Simulation summary

Cd₄SSe₂Te in No. 115, +0.5% uniaxial deformation along [001] | GGA-PBEsol | volume: 28.7 Å³/atom
MgSn₄Te₅ in No. 87 | LDA (remark: doubtful: it includes the strain energy of another functional's geometry) | formation energy: -0.36 eV/atom
Ti2PtCuAl2 in P-6m2 | r2SCAN+SOC | volume: 14.9 Å³/atom
InBiSi2O7 in C2 | GW (G0W0@r2SCAN) | onset of strong absorption (10 per μm): 6.015 eV | reflectance at 589 nm: 8.687 % | refractive index at 589 nm: 1.836 | extinction coefficient at 589 nm: 0.000 | refractive index at 193 nm: 2.317 | extinction coefficient at 193 nm: 0.497
dolomite CaMgC₂O₆ in No. 148 | r2SCAN+D3(BJ) | volume: 10.5 Å³/atom; vs measured: volume = 10.72 Å³/atom (diffraction)
CSi₄ in No. 44 | r²SCAN | formation energy: 0.16 eV/atom
Co₄AgRu₅ in No. 123, at the lattice parameters of Co₄AgAl₅ | r²SCAN | density of states within about 0.2 eV of the Fermi level: 1.299 states/eV per atom | spin polarisation near the Fermi level: 16.41 % | largest spin moment on one atom: 2.009 μB
Pd₃Pt₂Fe₃ in No. 166 | r²SCAN (remark: not the ground state) | net magnetic moment: 1.40 μB/atom
SnO₂ in No. 136, at the lattice parameters of TiO₂ | GGA-PBEsol (remark: without LO-TO splitting) | highest zone-center phonon frequency: 946 cm-1; vs measured: unstrained SnO2 (rutile, P42/mnm): highest zone-centre phonon = 782 cm⁻¹ (single crystal, B2g, Raman active)
Rb₂MgIBr₃ in No. 71, P = 1.5 GPa | GW (G0W0@HSE06) | computed band gap: 6.11 eV
C₈H₁₀N₂ in No. 14 | r2SCAN+D3(BJ) (remark: without LO-TO splitting) | highest zone-center phonon frequency: 3106 cm-1
tetragonal CHN, P = 1.5 GPa | PET-OMAD-S+D3(BJ) (machine-learned potential) | volume: 10.7 Å³/atom
BaYLiSe3 in P21/m | r²SCAN | formation energy: -2.12 eV/atom
Fe₅InAl₄ in No. 123 | PBEsol+DMFT | largest lasting moment of a d shell in the paramagnet: 1.440 μB | largest instantaneous moment of a d shell: 2.090 μB | mass enhancement of the quasiparticles: 2.533
Ba2AgPd3Zn4 in C222 | r²SCAN | formation energy: -0.44 eV/atom
In₂Cu₂Hf₂Se₅S in No. 6, +1.5% uniaxial deformation along [100] | r²SCAN | lattice constant a: 8.868 Å | lattice constant b: 3.800 Å | lattice constant c: 9.211 Å | density: 6.527 g/cm³ | mean distance to the nearest neighbour: 2.612 Å | shortest distance from Cu to its first shell of neighbours: 2.286 Å
ZrAgZn in No. 189 | r²SCAN | density of states within about 0.2 eV of the Fermi level: 0.757 states/eV per atom
Au₈Zn₂Mg in No. 12 | PET-MAD-S 1.6 (machine-learned potential) | shear modulus (Hill average): 20.47 GPa | Young's modulus (Hill average): 57.73 GPa | Poisson's ratio (Hill average): 0.410 | longitudinal speed of sound in a polycrystal: 2.958 km/s | transverse speed of sound in a polycrystal: 1.154 km/s | elastic Debye temperature: 151.5 K
Ba2IrHgN in P4/mmm | r2SCAN+SOC | density of states within about 0.2 eV of the Fermi level: 0.475 states/eV per atom
Cd3Hg4S3Se4 in R3m | GGA-PBEsol (remark: doubtful) | density of states within about 0.4 eV of the Fermi level: 0.344 states/eV per atom
W3GaC2 in P63/mmc, -2.4% biaxial strain in the (0001) plane, other dimensions held | LDA | density of states within about 0.4 eV of the Fermi level: 0.605 states/eV per atom
LaMoN₂ in No. 166 | GGA-PBEsol | density of states within about 0.2 eV of the Fermi level: 0.505 states/eV per atom | mean Fermi velocity: 3.989 10⁵ m/s
SbBi₃ in No. 229 | LAK (remark: doubtful) | mean Fermi velocity: 9.045 10⁵ m/s
C₂₀H₁₀N₂ in No. 2, P = 4 GPa | r2SCAN+D3(BJ) | longest distance from C to its first shell of neighbours: 1.442 Å | change in volume: -15.36 %